{"compound": "β-MoB", "space_group": "Cmcm", "system": "+1.2% biaxial strain in the (100) plane", "method": "revTPSS", "density of states N(E) averaged over approximately E_F ± 0.2 eV [states/eV per atom]": 0.454, "mean magnitude of the group velocity on the Fermi surface [10⁵ m/s]": 5.862, "ΔE vs. the undeformed cell [meV atom⁻¹]": 5.571, "mean in-plane normal stress in the tension-positive convention [GPa]": 7.284}
{"compound": "TaLaCa2O6", "space_group": "#148", "system": "under an applied pressure of 10 GPa", "method": "MACE-MPA-0 (machine-learned potential)", "V/N [A^3/atom]": 13.8}
{"compound": "8H-ZnS", "space_group": "#186", "method": "MACE-MPA-0 (machine-learned potential)", "V/N [A^3/atom]": 20.2, "expt.": "volume 19.71 Å³/atom (8-layer polytype, diffraction)"}
{"compound": "TiZnN2", "space_group": "#122", "system": "+4.5% equibiaxial strain in (001)", "method": "r²SCAN", "V/N [A^3/atom]": 12.3}
{"compound": "CaTiF6", "space_group": "Fm-3m", "method": "PET-OMAD-S (machine-learned potential)", "V/N [A^3/atom]": 17.4, "expt.": "CaTiF6 (R-3m): volume 16.99 Å³/atom (diffraction)"}
{"compound": "Hg7S2Se2Te3", "space_group": "#160", "method": "SG4", "V/N [A^3/atom]": 30.3}
{"compound": "Ru3Ta2Ti", "space_group": "#123", "method": "HSE06", "remark": "doubtful: it includes the strain energy of another functional's geometry", "formation energy from the elements [eV/atom]": -0.63}
{"compound": "wolframite-type MoNiO4", "system": "-2% equibiaxial strain in (010)", "method": "r²SCAN", "remark": "not the ground state", "net magnetic moment μ [Bohr magnetons per atom]": 0.33}
{"compound": "SnCd3SSe3", "space_group": "R3m", "system": "at 1 GPa", "method": "SevenNet-l3i5 (machine-learned potential)", "V/N [A^3/atom]": 23.6}
{"compound": "Sr2CuO2Cl", "space_group": "R-3m", "method": "r²SCAN", "remark": "without LO-TO splitting", "highest phonon wavenumber at q = 0 (without LO–TO splitting) [1/cm]": 655}
{"compound": "D019 Zr3Al", "method": "HSE06", "calculated E_g [eV]": 0.00, "expt.": "Zr3Al (Pm-3m): band gap 0 eV (a metal, no gap)"}
{"compound": "Ta2ZnAl", "space_group": "Amm2", "system": "+3% biaxial strain in the (001) plane, other dimensions held", "method": "r2SCAN+SOC", "density of states N(E) averaged over approximately E_F ± 0.2 eV [states/eV per atom]": 0.452, "mean magnitude of the group velocity on the Fermi surface [10⁵ m/s]": 3.930, "ΔE vs. the undeformed cell [meV atom⁻¹]": 36.17, "mean in-plane normal stress in the tension-positive convention [GPa]": 11.13}
{"compound": "ordered Ga0.2Al0.8N", "space_group": "#44", "method": "r2SCAN+D3(BJ)-ATM", "formation energy from the elements [eV/atom]": -1.45}
{"compound": "Hf4RhAu", "space_group": "P4/mmm", "method": "HSE06", "V/N [A^3/atom]": 19.6}
{"compound": "ZnAg2Au", "space_group": "#119", "method": "PET-OMat-S (machine-learned potential)", "formation energy from the elements [eV/atom]": -0.11}
{"compound": "AlInAu2S2Se2", "space_group": "#5", "system": "under biaxial strain of -3% in the (010) plane, other dimensions fixed", "method": "r²SCAN", "ΔE vs. the undeformed cell [meV atom⁻¹]": 15.48, "mean in-plane normal stress in the tension-positive convention [GPa]": -3.514}